With optB88-vdW, we obtain for SnMgO2 (P4mm) an atomic volume of 17.7 Å³/atom.
Calculations on Mn6AlGaC2 (Fm-3m) (-1.6% [111] uniaxial strain) with CHGNet 0.3.0 (machine-learned potential) yield an atomic volume of 11.0 Å³/atom.
Calculations on SrSnBr4 (P4/nmm) (at 3 GPa) with rVV10 yield an atomic volume of 28.6 Å³/atom.
With DFT (LDA), we obtain for Al2NP (P3m1) ((0001) biaxial strain, ε = +2%) an atomic volume of 15.1 Å³/atom.
With DFT-PBEsol, we obtain for MnNi3Al2 (P4/mmm) (-2.25% [100] uniaxial strain) an atomic volume of 11.7 Å³/atom.
With PET-OMat-S (machine-learned potential), we obtain for W3Nb5 (Cmm2) an atomic volume of 17.4 Å³/atom.
Calculations on LiAg3O2 (Ibam) ((001) biaxial strain, ε = +1%) with SevenNet-l3i5+D3(BJ) (machine-learned potential) yield an atomic volume of 14.2 Å³/atom. Experiment gives unstrained LiAg3O2 (Ibam) a volume of 14.10 Å³/atom (diffraction).
With Stillinger-Weber (force field), we obtain for HgZnS2 (P3m1) ((11-20) biaxial strain, ε = +2%) an atomic volume of 22.8 Å³/atom.